DFT results

We ran r2SCAN on AlHfIrOs (F4̄3m) (remark: without LO-TO splitting) and found that its highest optical phonon frequency at Γ is 286 1/cm.

When oxygen (C2/m) is calculated with r2SCAN+D3(BJ) (remark: without LO-TO splitting), the highest optical phonon frequency at Γ is 1607 1/cm.

We ran r2SCAN+D3(BJ)-ATM on Ba₂CuFO₂ (R3̄m) (+2% biaxial strain in the (0001) plane) (remark: without LO-TO splitting) and found that its highest optical phonon frequency at Γ is 639 1/cm.

We ran r2SCAN on CdSe₃TeZn₃ (Pmm2) (-1.2% uniaxial strain along [010]) (remark: without LO-TO splitting) and found that its highest optical phonon frequency at Γ is 223 1/cm.

When Ba₃O₉SrTa₂ (P3̄m1) (+1% biaxial strain in the (0001) plane) is calculated with r2SCAN (remark: without LO-TO splitting), the highest optical phonon frequency at Γ is 832 1/cm.

When GeMo₂SiTa₂ (P4mm) is calculated with HSE06 (remark: without LO-TO splitting), the highest optical phonon frequency at Γ is 408 1/cm.

We ran PBEsol on NO₂ScTi (I2₁2₁2₁) (remark: without LO-TO splitting) and found that its highest optical phonon frequency at Γ is 864 1/cm.

When calcium orthosilicate (C2/c) is calculated with PBEsol (remark: without LO-TO splitting), the highest optical phonon frequency at Γ is 932 1/cm.

We ran PBEsol on Ni₃P₄Sr₂ (P4̄m2) (remark: without LO-TO splitting) and found that its highest optical phonon frequency at Γ is 329 1/cm.

When Au₂BaS₄Sn (I222) is calculated with r2SCAN (remark: without LO-TO splitting), the highest optical phonon frequency at Γ is 340 1/cm.

We ran HSE06 on PdPt₃ (I4/mmm) (+1.5% biaxial strain in the (001) plane) (remark: without LO-TO splitting) and found that its highest optical phonon frequency at Γ is 206 1/cm.

When As2O2Se (I4/mmm) is calculated with optB88-vdW (remark: without LO-TO splitting), the highest optical phonon frequency at Γ is 428 1/cm.

We ran r2SCAN on beryllium selenide (P4₂/mnm) (remark: without LO-TO splitting) and found that its highest optical phonon frequency at Γ is 566 1/cm. When BeSe (F-43m) is measured, the highest zone-centre phonon is 501 cm⁻¹ (film, Raman scattering).

When monoclinic yttrium sesquioxide (C2/m) (+2.25% uniaxial strain along [100]) is calculated with HSE06 (remark: without LO-TO splitting), the highest optical phonon frequency at Γ is 612 1/cm. Measurements on unstrained Y2O3 (Ia-3) find a highest zone-centre phonon of 592 cm⁻¹ (powder, Raman).

When CdHg₃STe₃ (Amm2) is calculated with PET-OMAD-S (machine-learned potential) (remark: without LO-TO splitting), the highest optical phonon frequency at Γ is 219 1/cm.

When CsCl-type potassium hydride (Pm3̄m) (+2.4% biaxial strain in the (001) plane, other dimensions held) is calculated with LDA (remark: without LO-TO splitting), the highest optical phonon frequency at Γ is 445 1/cm.